| Crystal | Space group | System | experiment | Functional | V/N [Å^3/atom] |
|---|---|---|---|---|---|
| Ti4GaPb2C2 | P6_3/mmc, hexagonal | - | - | DFT-r2SCAN | 17.1 |
| ScAl7O12 | Pc, monoclinic | - | - | DFT-r2SCAN | 8.9 |
| cubic Na2MoO4 | - | - | volume = 13.50 Å³/atom (298 K, diffraction) | r2SCANh | 13.2 |
| NiV2F12 | R-3 | - | - | optB86b-vdW | 12.3 |
| Ti9Nb9Zn17Ga37 | C2, monoclinic | spin-unpolarized | - | DFT-r2SCAN | 15.2 |
| Ba2CaH6 | Cmce, orthorhombic | - | - | r2SCAN+rVV10 | 18.6 |
| RbKLi2Mn4As4 | P4/nmm, tetragonal | - | - | DFT-r2SCAN | 21.9 |
| SrCu2GeS4 | P3_121, trigonal | - | SrCu2GeS4 (P32): volume = 20.81 Å³/atom (diffraction) | DFT-HSE06 | 21.0 |
| YAgOTe | P4/nmm, tetragonal | - | - | DFT-r2SCAN | 20.4 |
| Y6WO12 | R-3 | - | volume = 13.45 Å³/atom (diffraction) | DFT-HSE06 | 13.4 |
| RbBa2La18Cu32Au6 | R-3m | - | - | DFT-r2SCAN | 23.2 |
| Sr5CaSi2O10 | P4cc, tetragonal | - | - | DFT-HSE06 | 14.9 |
| LiNiO2 | C2/m | - | - | r2SCAN+U | 8.4 |
| Ag3NbS4 | P-43m, cubic | - | - | DFT-r2SCAN | 27.7 |
| CaIrO3 | R-3, rhombohedral | - | CaIrO3 (Cmcm): volume = 11.34 Å³/atom (298 K, diffraction) | DFT-r2SCAN | 12.6 |
| MnSi | Pnma | - | MnSi (P213): volume = 11.82 Å³/atom (diffraction) | DFT-r2SCAN | 13.1 |